DFT results

beta-Al2TiO5 by r2SCAN => computed band gap 3.47 eV
KAlSnSb2 (P3m1) by HSE06 => computed band gap 1.07 eV
barium gallium oxide (BaGa2O4) (P-31m) by r²SCANh => computed band gap 4.47 eV
In6Se3S4 (R3) by r2SCAN => computed band gap 0.00 eV
potassium calcium copper oxide (K5CaCu5O6) (C2/m) by r²SCAN+U => computed band gap 2.11 eV
Zn3AsI3 (Pmm2) by HSE06 => computed band gap 2.53 eV
strontium zinc nitride (SrZn2N2) (P-3m1) by HSE06 => computed band gap 1.65 eV; vs observed: band gap 1.6 eV (powder)
ruthenium hafnium silicide (Ru2HfSi) (Fm-3m) by HSE06 => computed band gap 0.84 eV
AlB2-type VB2 by r²SCAN+rVV10 => computed band gap 0.00 eV; vs observed: band gap 0 eV (a metal, no gap)
NaCuO (Cmme) by HSE06 => computed band gap 2.42 eV
Li3MgGeP3 (C2221) by r2SCAN => computed band gap 1.52 eV
calcium nickel oxide (CaNi3O5) (P21/m) by r2SCAN => computed band gap 0.00 eV
copper zinc vanadium oxide (CuZnVO4) (R-3) by r²SCAN+U => computed band gap 1.44 eV
potassium lithium hafnium oxide (KLiHfO3) (Cmcm) by r²SCANh => computed band gap 5.67 eV
BaWNF5 (Cm) by HSE06 => computed band gap 4.78 eV
Cr2ZrVO6 (R3) by r2SCAN => computed band gap 1.13 eV